Relaxed structures from a DFT study of Si on O's site in BaTiO3 (P4mm)

They can include metastable forms and reference structures, such as a clean host or a free molecule. Learned potentials proposed many of the starting structures, and made any amorphous part.

A periodic cell (Ba12O35SiTi12, charge +6), relaxed in r2SCAN with forces of up to 0.30 eV/Å left:
60
Lattice="-3.972 -7.944 -4.1134 3.972 -7.944 4.1134 -7.944 3.972 4.1134" pbc="T T T"
Ti -6.065 -5.889 -1.978
O -3.93 -6.421 -1.95
Ti -1.776 -6.179 -1.671
O -5.942 -5.956 -0.072
Ba -7.987 -3.956 -0.051
Ba -3.955 -3.967 -0.069
Ba -3.967 -11.87 -0.029
Ba -4.012 -8.04 0.019
O -9.913 -5.982 0.012
O -2.008 -2.11 0.004
O -5.971 -1.98 0.029
O -1.187 -13.682 0.107
O -2.057 -9.832 0.143
O -1.908 -5.979 0.105
Si 0.34 -13.551 0.811
O 1.416 -12.479 1.609
Ti -5.975 -5.969 1.821
Ti -10.005 -5.941 1.841
Ti -5.903 -2.039 1.841
Ti -5.801 -10.023 1.902
O -7.869 -5.816 1.893
Ti -2.055 -1.952 1.906
Ti -1.929 -9.808 1.983
O -6.016 -7.877 2.004
O -3.965 -5.948 2.027
Ti 1.86 -5.855 2.015
O -5.951 -3.924 2.021
O -3.985 -2.02 2.02
O 0.044 -2.015 2.03
O -2.048 -0.09 1.968
O -5.94 0.023 2.042
O -1.904 -11.985 2.069
O -4.008 -9.963 2.113
O 0.036 -9.867 2.058
O -9.852 -7.92 2.071
O -1.993 -7.949 2.119
Ti -2.108 -5.905 2.15
O -9.823 -4.007 2.071
O -1.963 -4.037 2.086
O -7.95 -1.916 2.087
O 0.086 -5.951 2.186
O -6.579 -9.986 3.734
Ba -8.008 -7.283 3.832
Ba -3.986 -3.959 4.006
Ba -3.992 0.003 3.992
Ba -7.975 3.645 4.03
Ba -4.114 -7.967 4.092
Ba -0.035 -7.958 4.103
O -2.039 -5.995 4.122
Ba -7.827 -3.907 4.136
Ba -7.909 -0.014 4.122
O -2.067 -1.986 4.191
O -5.906 -5.853 4.251
O -5.85 -1.976 4.349
Ti -2.08 -6.048 6.01
O 0.053 -5.945 6.059
Ti -5.964 -5.737 6.089
O -2.066 -3.98 6.107
O -4.016 -6.099 6.172
O -5.844 -3.902 6.28

A periodic cell (Ba12O35SiTi12, charge +5, atomic moments summing to 0.8 μB), relaxed in r2SCAN with forces of up to 0.30 eV/Å left:
60
Lattice="-3.972 -7.944 -4.1134 3.972 -7.944 4.1134 -7.944 3.972 4.1134" pbc="T T T"
Ti -6.123 -5.889 -2.284
O -4.084 -5.982 -2.185
O -3.94 -9.891 -2.066
O -1.957 -3.956 -2.009
Ti -1.447 -5.608 -1.429
Ba -0.096 -11.762 -0.082
Ba -4.007 -7.911 -0.088
Ba -7.935 -3.999 -0.09
Ba -4.031 -3.971 -0.067
O -2.008 -9.828 0.017
O -5.993 -5.948 0.032
O -5.956 -2.003 0.041
O -9.938 -5.913 0.07
O -2.042 -2.084 0.084
O -2.027 -5.995 0.225
Si -10.765 -2.446 1.087
Ti -5.777 -9.971 1.823
Ti -1.945 -9.829 1.895
Ti -9.917 -6.041 1.941
Ti -6.014 -6.002 1.869
O -9.97 -3.632 1.851
Ti -5.822 -2.05 1.865
Ti -2.015 -1.922 1.944
O -2.02 -11.957 1.992
O -0.015 -9.952 2.022
O -3.993 -9.94 2.049
O -6.07 -7.967 2.013
O 1.961 -7.955 2.043
Ti 1.717 -6.005 2.028
O -5.946 -3.958 2.047
O -2.014 -0.023 1.996
O -2.013 -7.995 2.095
O -9.89 -7.911 2.082
O -4.028 -5.992 2.09
O -0.055 -5.96 2.063
O -7.986 -5.862 2.051
O -2.008 -4.019 2.117
O -3.954 -1.995 2.06
O -5.93 0.054 2.054
Ti -2.141 -5.875 2.16
O -7.73 -1.915 2.176
O -6.575 -10.011 3.693
Ba 3.728 -8.274 3.88
O 2.013 -5.969 4.048
Ba -4.035 -3.973 4.043
Ba -0.038 -3.936 4.044
Ba -3.982 0.024 3.989
Ba -4.014 -7.967 4.059
Ba -0.053 -7.98 4.061
O -2.033 -5.998 4.124
Ba -7.873 -4.013 4.077
O -2.05 -1.968 4.131
O -5.992 -5.99 4.176
Ba -7.798 0.124 4.223
O -5.826 -1.956 4.357
Ti -6.006 -5.968 5.987
Ti -2.053 -6.013 6.016
O -4.003 -6.009 6.126
O -0.034 -5.93 6.095
O -2.077 -3.936 6.079

A periodic cell (Ba12O35SiTi12, charge +3, atomic moments summing to 0.8 μB), relaxed in r2SCAN with forces of up to 0.35 eV/Å left:
60
Lattice="-3.972 -7.944 -4.1134 3.972 -7.944 4.1134 -7.944 3.972 4.1134" pbc="T T T"
Ti -5.976 -5.923 -2.174
O -7.92 -5.972 -2.059
Ti -2.024 -5.857 -2.09
O -5.94 -7.977 -2.015
O -3.926 -6.027 -1.964
O -2.002 -3.988 -1.996
O -1.919 -12.03 -1.873
Si -1.587 -8.606 -1.296
Ba -7.918 -3.972 -0.09
Ba -3.975 -11.887 0.017
Ba 0.01 -11.839 0.023
O -1.956 -9.533 0.042
Ba -11.907 -3.974 -0.004
Ba -3.998 -3.982 -0.016
O -5.965 -2.007 0.042
O -1.936 -13.917 0.114
O -5.96 -9.928 0.143
Ba -4.148 -7.876 0.091
O -1.974 -6.002 0.138
O -2.008 -2.014 0.054
O -6.031 -5.91 0.175
Ti -10.213 -6.416 1.571
Ti -5.99 -1.997 1.934
Ti -2.059 -1.984 1.897
O -1.972 -11.906 2.034
Ti -5.921 -9.97 1.978
Ti -5.853 -5.914 2.028
Ti -1.891 -5.908 2.006
O -0.049 -2.098 1.995
O -5.97 -0.029 2.034
O -5.949 -11.915 2.094
O -3.972 -9.892 2.095
O -0.027 -9.897 2.107
Ti -1.937 -9.803 2.127
O -6.058 -7.876 2.145
O -4.028 -5.954 2.113
O -8.347 -5.62 2.146
O -2.013 -3.982 2.087
O -7.92 -2.033 2.126
O -3.975 -1.991 2.069
O -7.901 -9.948 2.181
O 2.051 -7.956 2.187
O -1.988 -7.93 2.2
O -0.003 -5.933 2.152
O -5.966 -3.945 2.152
Ba -8.029 -0.119 3.979
Ba -3.904 -0.034 4.03
O -5.999 1.896 3.962
Ba -4.004 -7.935 4.094
Ba 0.017 -7.921 4.134
Ba -3.913 -3.957 4.086
O -5.992 -5.922 4.245
O -1.995 -5.939 4.179
O -5.944 -10.014 4.318
O -5.861 -1.927 4.314
Ba -7.609 -3.792 4.399
Ti -1.978 -5.992 6.025
Ti -5.893 -5.939 6.119
O -3.994 -5.986 6.176
Ti -5.789 -2.009 6.18

A periodic cell (Ba12O35SiTi12, charge +6), relaxed in r2SCAN with forces of up to 0.20 eV/Å left:
60
Lattice="-3.972 -7.944 -4.1134 3.972 -7.944 4.1134 -7.944 3.972 4.1134" pbc="T T T"
Ti -6.027 -5.837 -2.257
O -3.888 -9.572 -2.057
O -5.583 -7.886 -2.054
Si -3.902 -7.893 -2.084
O -2.206 -7.86 -2.135
O -3.885 -6.2 -2.1
O -7.857 -5.983 -2.074
Ti -1.863 -5.84 -1.717
Ba -3.921 -11.835 -0.051
Ba -7.866 -7.918 -0.083
Ba -7.894 -3.967 -0.068
O -1.945 -13.867 0.043
O -5.875 -9.856 -0.032
O -9.877 -5.922 0.005
Ba -3.982 -3.959 -0.005
O -1.924 -1.961 0.046
O -1.949 -5.918 0.066
O -5.925 -1.97 0.107
O -1.975 -9.87 0.156
O -5.903 -5.954 0.174
Ba -3.917 -7.869 0.541
Ti -5.962 -9.913 1.751
Ti -9.782 -6.02 1.847
Ti -2.046 -2.064 1.887
Ti -5.927 -1.955 1.923
O 1.931 -11.99 1.999
O -7.888 -9.885 2.014
Ti -1.962 -9.935 1.976
O -9.942 -7.851 2.026
Ti -5.934 -5.858 2
O -7.997 -2.017 2.017
O -3.906 -1.918 2.04
O -5.918 0.034 2.044
O -5.892 -11.856 2.053
O -1.895 -11.923 2.088
O 0.037 -9.932 2.085
O -7.95 -5.876 2.073
O 0.046 -5.894 2.059
O -5.924 -3.93 2.102
O -1.871 -3.893 2.063
O -3.944 -9.916 2.16
O -5.92 -7.991 2.179
O -1.908 -7.87 2.161
O -3.898 -5.889 2.154
Ti -1.909 -5.942 2.218
Ba -7.953 -7.922 4.019
Ba -3.977 -3.944 4.015
Ba 0.063 -7.938 4.051
O -1.901 -5.903 4.131
Ba -7.93 -3.965 4.106
Ba -7.885 0.08 4.075
Ba -3.956 -7.923 4.155
O -5.973 -5.96 4.178
O -5.953 -1.914 4.151
Ti -6.045 -5.95 5.998
Ti -5.999 -1.954 5.965
O -3.892 -5.98 6.088
Ti -1.982 -5.988 6.06
O -5.979 -3.956 6.068
Ba -4.023 -3.993 7.647

A periodic cell (Ba12O35SiTi12, charge +5, atomic moments summing to 0.6 μB), relaxed in r2SCAN with forces of up to 0.13 eV/Å left:
60
Lattice="-3.972 -7.944 -4.1134 3.972 -7.944 4.1134 -7.944 3.972 4.1134" pbc="T T T"
Si -2.837 -7.955 -2.494
Ti -6.067 -6.072 -2.137
O -3.837 -9.288 -1.966
O -7.959 -5.914 -2.006
O -3.796 -6.61 -1.946
Ti -1.775 -10.148 -1.778
Ti -1.778 -5.742 -1.811
Ba -7.824 -3.991 -0.052
O -5.935 -9.909 0.032
Ba -7.93 -7.899 -0.009
Ba 0.006 -7.945 0.01
Ba -3.966 -3.957 0.03
O -1.948 -9.982 0.097
O -1.932 -5.897 0.065
O -5.928 -1.956 0.079
O -1.973 -1.969 0.098
O -1.982 -13.904 0.154
O -5.939 -6.002 0.161
Ba -4.024 -7.937 0.305
O -10.013 -2.732 0.64
O -10.013 -5.25 0.657
Ti -6.002 -9.958 1.819
Ti -2.043 -1.92 1.944
O 1.942 -11.927 2.034
Ti -5.908 -5.863 2.004
Ti -1.946 -5.947 2.016
O 1.938 -3.963 2.049
Ti -5.905 -1.875 1.959
O -1.84 -11.946 2.131
O -3.909 -10.025 2.119
Ti -1.989 -10.039 2.061
O 0.041 -9.949 2.065
O -1.943 -7.885 2.076
O -3.928 -5.904 2.113
O 0.035 -5.918 2.052
O -5.975 -3.992 2.097
O -1.853 -3.884 2.092
O -3.968 -1.998 2.073
O -7.903 -1.925 2.145
O -5.913 0.037 2.107
O -2.156 0.005 2.091
O -5.932 -8.113 2.218
O -7.908 -6.036 2.191
Ba -0.012 -7.943 4.028
Ba -3.972 -3.945 3.991
Ba -7.877 -8.136 4.149
Ba -3.945 -7.961 4.051
O -1.957 -5.944 4.098
Ba 0.016 -3.987 4.113
O -5.968 -1.926 4.125
Ba -7.879 0.185 4.142
O -5.958 -6.005 4.154
Ti -2.022 -5.904 5.896
Ti -6.023 -1.992 5.922
Ti -6.048 -5.958 5.951
O -6.046 -3.965 6.011
O -3.937 -6.01 6.125
O -3.992 -1.972 6.12
O -2.016 -4.007 6.15
Ba -4.285 -3.976 7.705

A periodic cell (Ba12O35SiTi12, charge +6), relaxed in r2SCAN with forces of up to 0.28 eV/Å left:
60
Lattice="-3.972 -7.944 -4.1134 3.972 -7.944 4.1134 -7.944 3.972 4.1134" pbc="T T T"
O -5.776 -7.794 -2.083
O -2.074 -7.828 -1.951
O -2.086 -3.905 -1.966
Ti -1.837 -5.958 -1.88
Ti -6.186 -5.973 -1.692
O -1.168 -13.629 -0.319
O -5.817 -9.933 -0.085
Ba -3.757 -12.001 -0.03
Ba -3.927 -7.943 0.021
O -2.053 -5.908 0.047
Ba 0.036 -3.996 0.036
Ba -0.044 -7.874 0.079
O -5.986 -6.038 0.142
O -9.88 -5.941 0.105
Ba -7.994 -3.907 0.066
Ba -4.008 -3.908 0.084
O -1.97 -2.003 0.068
O -5.993 -1.922 0.143
Ba 0.01 -0.25 0.101
O -2.087 -9.813 0.328
Ba -0.119 -11.29 0.372
Ti -5.712 -10.185 1.68
Ti -9.901 -6.021 1.922
O -5.777 -11.984 2.037
O -9.838 -7.877 2.043
Ti -1.898 -2.062 2.036
Ti -5.852 -1.873 2.005
O 1.959 -7.951 2.145
O -3.983 -5.998 2.08
O -7.95 -5.852 2.142
Ti -2.123 -5.928 2.084
O 0.081 -5.936 2.144
O -1.982 -3.964 2.101
O -5.98 -3.926 2.092
O 0.011 -2.041 2.089
O -8.003 -1.948 2.086
O -3.954 -1.939 2.09
O -5.975 0.012 2.121
O -3.988 1.925 2.116
O -1.888 -12.095 2.184
O -3.994 -9.85 2.203
Ti -1.994 -9.712 2.186
O -2.001 -7.848 2.194
Ti -6.06 -5.73 2.199
Ti 2.018 -9.909 2.262
O -0.042 -9.78 2.292
O -6.51 -8.428 2.446
Si -7.559 -9.508 3.228
O -5.944 -5.884 4.071
Ba -4.002 -4.03 4.058
Ba -4.128 -7.926 4.155
Ba 0.052 -7.89 4.185
O -2.006 -5.964 4.188
O -5.95 -1.997 4.184
Ba -3.98 -0.06 4.162
O -6.549 -9.907 4.457
Ti -2.04 -5.992 6.042
O -3.793 -2.447 6.008
Ti -6.041 -2.078 6.033
O -3.974 -5.958 6.221

A periodic cell (Ba12O35SiTi12, charge +4), relaxed in r2SCAN with forces of up to 0.27 eV/Å left:
60
Lattice="-3.972 -7.944 -4.1134 3.972 -7.944 4.1134 -7.944 3.972 4.1134" pbc="T T T"
O -4.102 -6.127 -2.272
Ti -6.081 -5.922 -2.302
Ti -1.399 -5.306 -1.355
Ba -4.016 -7.927 -0.095
Ba -7.925 -4.003 -0.102
Ba -4.065 -3.959 -0.072
Ba -0.052 -11.846 -0.049
O -2.001 -9.863 0.014
O -9.896 -5.961 0.033
O -5.965 -1.995 0.039
O -5.983 -5.965 0.055
O -2.043 -2.059 0.086
O -2.061 -5.992 0.179
Si -10.549 -2.518 1.311
O -10.116 -4.022 1.796
Ti -5.777 -9.975 1.898
Ti -1.933 -9.838 1.882
Ti -9.879 -5.985 1.94
Ti -6.001 -5.989 1.891
Ti -5.851 -2.022 1.875
Ti -2.005 -1.94 1.927
O -1.985 -11.971 1.996
O 1.924 -11.748 2.037
O -3.982 -9.958 2.045
O -0.023 -9.892 2.009
Ti 1.702 -5.952 1.999
O -0.077 -5.942 2.031
O -5.974 -3.963 2.035
O -5.941 0.048 2.034
O -2.056 -0.035 2.006
O -9.877 -7.951 2.094
O -6.08 -7.988 2.062
O -2.036 -7.99 2.074
O -4.039 -5.995 2.091
O -7.989 -5.898 2.056
Ti -2.142 -5.883 2.131
O -2.044 -4.027 2.103
O -3.985 -2.007 2.054
O -0.036 -2.016 2.074
O -7.772 -1.912 2.159
O -6.388 -10.101 3.84
Ba 3.749 -8.189 3.899
Ba -4.014 -7.971 4.044
O 1.97 -5.972 4.031
Ba -7.943 -3.969 4.03
Ba -4.021 -3.949 4.025
Ba -3.965 0.018 3.989
Ba -0.058 -7.972 4.054
O -2.029 -5.998 4.103
O -6.003 -5.925 4.135
Ba -0.04 -3.934 4.055
O -2.078 -1.973 4.194
O -5.861 -1.947 4.31
Ba -7.722 0.213 4.284
Ti -6 -5.87 5.947
Ti -2.043 -6 6.017
O -4 -5.981 6.104
O -0.025 -5.933 6.084
O -2.081 -3.958 6.081
O -5.969 -3.928 6.138

A periodic cell (Ba26O77SiTi26, charge -2), relaxed in r2SCAN with forces of up to 0.11 eV/Å left:
130
Lattice="11.9159 3.972 0 0 11.9159 -4.1134 3.972 0 12.3402" pbc="T T T"
Ti 9.911 9.945 -2.162
Ti 5.955 9.924 -2.113
Ti 1.964 9.958 -2.108
Ti 9.886 13.887 -2.112
O 1.988 7.925 -1.999
O 5.965 7.929 -1.992
O 3.997 9.91 -1.987
O 7.953 9.921 -1.989
O 11.903 9.935 -2.018
O 5.97 11.892 -1.99
O 9.924 11.904 -1.988
O 7.97 13.895 -1.985
O 11.916 13.886 -1.988
O 1.985 11.845 -1.843
Si 1.976 1.98 0.032
Ba 7.932 3.965 -0.01
Ba 4.071 4.069 -0.019
Ba 3.962 7.923 -0.014
Ba 7.952 7.927 -0.014
Ba 11.823 8.039 -0.025
Ba 3.992 11.89 0.037
Ba 7.926 11.918 -0.008
Ba 11.926 11.901 -0.016
O 5.917 1.988 0.14
O 1.98 5.908 0.131
O 5.983 5.979 0.13
O 9.967 5.954 0.12
O 1.989 9.892 0.132
O 5.966 9.898 0.111
O 9.904 9.953 0.125
O 9.943 13.891 0.114
Ti 5.9 1.995 2.045
Ti 1.999 5.906 2
Ti 9.972 5.948 1.997
Ti 5.991 5.971 1.995
Ti 1.97 9.886 1.977
Ti 5.955 9.919 1.98
Ti 9.923 9.929 1.974
Ti 9.911 13.889 1.984
O 5.965 3.984 2.124
O 9.919 3.966 2.123
O 3.97 5.97 2.124
O 7.929 5.963 2.124
O 5.963 7.942 2.115
O 1.982 7.958 2.129
O 9.916 7.958 2.117
O 3.979 9.921 2.111
O 7.945 9.928 2.118
O 11.895 9.941 2.122
O 5.961 11.892 2.073
O 9.93 11.919 2.119
O 7.977 13.903 2.08
O 11.927 13.898 2.109
Ti 1.981 1.972 2.278
O 4.021 1.983 2.251
O 1.976 4.035 2.263
O 11.846 5.957 2.25
Ba 11.891 3.941 4.148
Ba 3.993 3.992 4.149
Ba 7.931 3.967 4.107
Ba 3.97 7.941 4.099
Ba 7.941 7.946 4.101
Ba 11.894 7.962 4.144
Ba 3.961 11.894 4.068
Ba 7.942 11.91 4.063
Ba 11.907 11.912 4.095
O 5.982 1.986 4.201
O 5.956 5.98 4.224
O 9.897 5.963 4.246
O 5.958 9.891 4.178
O 9.927 9.931 4.233
O 9.973 13.9 4.185
O 13.896 13.891 4.226
O 1.96 1.991 4.32
O 13.889 9.961 4.256
Ti 5.94 9.971 6.044
Ti 5.944 1.995 6.134
Ti 5.964 5.994 6.096
Ti 9.929 5.96 6.089
Ti 9.925 9.931 6.078
Ti 13.895 9.934 6.095
O 5.957 11.87 6.055
Ti 9.872 13.91 6.059
Ti 13.859 13.881 6.072
O 3.956 1.989 6.206
O 5.957 3.992 6.191
O 9.929 3.978 6.226
O 13.891 3.972 6.244
Ti 13.892 5.941 6.18
O 3.959 5.975 6.229
O 7.932 5.971 6.23
O 11.881 5.964 6.237
O 5.958 7.944 6.213
O 9.923 7.954 6.232
O 13.885 7.968 6.248
O 3.978 9.922 6.213
O 7.953 9.925 6.216
O 11.905 9.941 6.235
O 9.94 11.915 6.22
O 13.895 11.929 6.24
O 11.941 13.903 6.223
O 5.967 1.979 8.097
Ba 3.962 3.996 8.178
Ba 7.947 3.989 8.17
Ba 11.905 3.962 8.215
Ba 3.978 7.966 8.213
Ba 7.925 7.966 8.214
Ba 11.905 7.955 8.215
Ba 8.036 11.823 8.22
Ba 11.887 11.938 8.219
Ba 15.788 15.783 8.21
O 5.95 6.004 8.287
O 9.922 5.969 8.334
O 13.852 5.96 8.291
O 13.886 9.951 8.337
O 9.954 9.902 8.364
O 5.958 9.974 8.357
O 13.876 13.877 8.363
Ti 5.937 2.007 10.085
O 3.915 1.988 10.156
O 7.995 1.991 10.166
O 5.954 4.015 10.161
Ti 5.961 5.95 10.156
Ti 9.95 5.974 10.179
Ti 13.93 5.952 10.178
O 9.943 3.972 10.326
O 13.89 3.977 10.327
O 7.943 5.962 10.321
O 11.895 5.956 10.327
O 13.884 7.945 10.324

A periodic cell (Ba26O77SiTi26), relaxed in r2SCAN with forces of up to 0.12 eV/Å left:
130
Lattice="11.9159 3.972 0 0 11.9159 -4.1134 3.972 0 12.3402" pbc="T T T"
Ti 1.969 10.034 -2.152
Ti 9.915 9.95 -2.16
Ti 5.956 9.939 -2.137
O 1.99 11.982 -2.068
Ti 9.891 13.91 -2.139
O 1.989 7.925 -1.994
O 5.941 7.937 -2
O 3.967 9.94 -1.996
O 7.954 9.92 -2.007
O 11.926 9.882 -1.961
O 5.972 11.898 -1.997
O 9.96 11.9 -2.001
O 7.998 13.89 -2.003
O 11.958 13.915 -1.999
Si 1.996 2.309 -0.141
Ba 7.954 3.968 -0.023
Ba 7.951 7.936 -0.027
Ba 3.993 7.964 0.004
Ba 3.989 11.914 0.003
Ba 7.94 11.923 -0.024
Ba 11.894 11.94 0.003
O 5.935 1.989 0.127
Ba 4.196 4.12 0.059
O 1.984 5.962 0.111
O 6.016 6.003 0.137
O 9.959 5.953 0.114
Ba 11.707 8.083 0.056
O 5.971 9.918 0.108
O 1.99 9.953 0.085
O 9.881 9.975 0.137
O 9.947 13.908 0.114
Ti 1.958 9.917 1.939
Ti 5.909 1.999 2.027
Ti 1.998 5.952 1.973
Ti 6.033 5.99 2.001
Ti 9.979 5.956 1.997
Ti 5.955 9.918 1.961
Ti 9.904 9.955 1.992
Ti 9.903 13.916 1.977
O 5.999 3.994 2.135
O 9.934 3.969 2.11
O 3.967 5.978 2.114
O 7.936 5.974 2.132
O 1.985 7.969 2.099
O 5.968 7.955 2.114
O 9.899 7.973 2.131
O 3.98 9.923 2.088
O 7.937 9.94 2.12
O 11.907 9.951 2.115
O 5.959 11.911 2.095
O 9.932 11.927 2.123
O 7.973 13.904 2.086
O 11.938 13.909 2.093
O 4.05 2.008 2.226
Ti 1.985 2.06 2.201
O 1.983 4.034 2.213
O 11.838 5.984 2.224
Ba 3.922 11.849 4.021
Ba 7.974 11.879 4.04
Ba 3.996 4.004 4.131
Ba 7.953 3.965 4.098
Ba 11.895 3.976 4.122
Ba 3.958 7.929 4.081
Ba 7.96 7.934 4.103
Ba 11.894 7.975 4.135
Ba 11.919 11.92 4.089
O 5.994 1.989 4.205
O 5.965 5.984 4.224
O 5.956 9.859 4.196
O 9.93 9.935 4.231
O 13.902 9.951 4.246
O 9.975 13.895 4.191
O 13.902 13.89 4.22
O 1.976 2.016 4.251
O 9.899 5.956 4.253
Ti 5.939 9.84 6.04
Ti 5.944 1.973 6.094
Ti 5.972 5.925 6.065
Ti 9.934 5.968 6.094
Ti 13.898 5.965 6.135
Ti 9.927 9.936 6.085
Ti 13.9 9.944 6.086
O 5.955 11.808 6.076
Ti 9.883 13.897 6.054
Ti 13.864 13.887 6.069
O 3.968 1.987 6.192
O 5.96 3.996 6.18
O 9.923 3.977 6.241
O 13.898 3.979 6.214
O 3.979 5.962 6.24
O 11.894 5.962 6.22
O 9.926 7.944 6.237
O 13.908 7.946 6.245
O 3.983 9.905 6.212
O 7.951 9.912 6.216
O 11.923 9.922 6.235
O 9.958 11.895 6.223
O 13.905 11.911 6.236
O 11.941 13.888 6.22
O 7.922 5.961 6.25
O 5.96 7.924 6.266
O 5.97 2.055 8.116
Ba 3.962 3.99 8.205
Ba 7.95 3.981 8.213
Ba 11.908 3.961 8.205
Ba 3.973 7.941 8.213
Ba 7.938 7.945 8.218
Ba 11.912 7.954 8.21
Ba 8.005 11.869 8.191
Ba 11.902 11.938 8.209
Ba 15.829 15.835 8.183
O 13.861 5.95 8.289
O 9.917 5.967 8.345
O 13.907 9.94 8.346
O 13.91 13.89 8.346
O 5.962 9.942 8.354
O 9.937 9.917 8.352
O 5.953 5.844 8.468
Ti 5.921 1.725 9.973
O 3.934 1.894 10.139
O 7.988 1.897 10.159
Ti 13.929 5.942 10.161
Ti 9.964 5.972 10.184
O 9.934 3.962 10.323
O 13.882 3.963 10.324
O 11.893 5.95 10.317
Ti 5.965 6.096 10.306
O 13.9 7.923 10.318
O 7.922 5.918 10.379
O 5.961 3.529 10.941

A periodic cell (Ba26O77SiTi26, charge +2), relaxed in r2SCAN with forces of up to 0.12 eV/Å left:
130
Lattice="11.9159 3.972 0 0 11.9159 -4.1134 3.972 0 12.3402" pbc="T T T"
Ti 9.841 9.982 -2.253
Ti 5.931 9.928 -2.175
Ti 9.949 13.892 -2.164
Ti 1.989 9.803 -2.142
O 11.874 10 -2.084
O 1.992 7.927 -1.991
O 5.964 7.934 -2.009
O 3.997 9.888 -1.99
O 7.93 9.947 -2.034
O 5.989 11.893 -1.988
O 9.894 11.942 -2.03
O 7.968 13.919 -1.987
O 11.914 13.887 -1.998
O 2.071 11.753 -1.849
Ba 11.599 8.235 -0.238
Ba 4.034 4.013 -0.046
Ba 7.928 3.972 -0.045
Ba 3.977 7.922 -0.012
Ba 7.892 7.948 -0.04
Ba 7.935 11.909 0.002
Ba 11.873 11.93 -0.021
O 5.951 1.981 0.149
O 1.953 5.966 0.088
O 5.952 5.952 0.141
O 9.908 5.975 0.06
O 9.918 13.894 0.136
O 1.986 9.878 0.162
O 5.979 9.893 0.178
O 9.819 10.011 0.165
Ba 4.113 11.763 0.17
Si 1.436 2.538 0.85
O 1.949 3.821 1.872
Ti 1.927 6.013 1.919
Ti 9.846 5.963 1.908
O 12.083 5.971 1.877
Ti 6.063 1.963 1.983
Ti 5.9 5.931 1.984
Ti 1.957 9.934 1.996
Ti 5.968 9.879 2.032
Ti 9.873 9.945 2.016
Ti 9.894 13.888 1.984
O 5.97 3.966 2.133
O 9.973 3.999 2.091
O 3.959 5.907 2.105
O 7.978 5.952 2.093
O 1.967 7.891 2.123
O 9.94 7.936 2.088
O 11.908 9.91 2.093
O 11.91 13.884 2.128
O 13.896 15.861 2.136
O 5.955 7.916 2.154
O 3.965 9.892 2.155
O 7.929 9.908 2.18
O 5.961 11.902 2.157
O 9.911 11.921 2.16
O 4.114 1.899 2.268
Ti 2.372 1.574 2.611
Ba 11.865 3.916 4.147
Ba 4.004 3.993 4.149
Ba 7.958 3.972 4.104
Ba 3.95 7.92 4.104
Ba 7.944 7.919 4.11
Ba 11.912 7.922 4.064
Ba 3.966 11.892 4.125
Ba 7.917 11.922 4.128
Ba 11.892 11.904 4.102
O 5.956 5.947 4.228
O 9.981 5.95 4.205
O 9.913 9.927 4.22
O 13.885 9.858 4.196
O 13.881 13.886 4.226
O 5.985 1.973 4.271
O 5.949 9.934 4.252
O 9.889 13.904 4.255
O 1.926 2.026 4.38
Ti 5.958 1.979 6.103
Ti 5.961 5.948 6.084
Ti 9.946 5.95 6.065
Ti 5.949 9.904 6.09
Ti 9.918 9.919 6.066
Ti 13.875 9.897 6.054
Ti 9.9 13.905 6.085
Ti 13.875 13.863 6.06
O 5.947 3.975 6.226
O 9.924 3.968 6.224
O 3.964 5.958 6.203
O 7.944 5.953 6.201
O 9.915 7.947 6.205
O 5.952 7.955 6.223
O 3.958 9.927 6.219
O 7.926 9.945 6.229
O 11.893 9.932 6.195
O 9.896 11.924 6.231
O 13.883 11.919 6.191
O 11.893 13.901 6.224
O 3.966 1.978 6.255
O 7.944 1.988 6.254
O 11.892 5.944 6.267
Ti 13.894 5.941 6.261
O 13.89 7.961 6.267
O 5.921 11.973 6.296
Ba 11.882 3.949 8.223
Ba 3.953 3.998 8.192
Ba 7.938 3.983 8.198
Ba 3.959 7.926 8.17
Ba 7.946 7.925 8.18
Ba 11.88 7.945 8.197
Ba 7.943 11.9 8.207
Ba 11.889 11.921 8.164
Ba 15.837 15.815 8.174
O 5.94 2.004 8.331
O 13.877 5.942 8.302
O 5.961 5.968 8.317
O 9.911 5.956 8.338
O 9.906 9.933 8.33
O 13.852 9.972 8.272
O 13.893 13.906 8.338
O 5.958 9.919 8.362
Ti 5.901 2.011 10.15
Ti 5.956 5.926 10.165
Ti 13.874 5.935 10.193
Ti 9.925 5.97 10.168
O 13.823 7.978 10.244
O 3.919 2.022 10.3
O 5.915 4.008 10.312
O 9.917 3.97 10.341
O 13.887 3.983 10.321
O 11.9 5.947 10.321
O 7.932 5.956 10.332
O 7.88 2.014 10.414
